Computed values

cubic PbVO3 in Pm-3m / PET-OMat-S (machine-learned potential) / cell volume per atom 12.2 A^3/atom; vs measured: PbVO3 (P4mm): volume = 13.49 Å³/atom (293 K, diffraction)
ordered Hf₀.₅Zr₀.₅GeO₄ in #111 / WC / me* 0.25 m0
low quartz (silicon dioxide) / MACE-MPA-0+D3(BJ) (machine-learned potential) / total-energy difference E − E_I41/amd -60.33 meV per atom
Fe₃Ga in #71 / PBEsol / cell volume per atom 11.8 A^3/atom; vs measured: Fe3Ga (Pm-3m): volume = 12.45 Å³/atom (diffraction)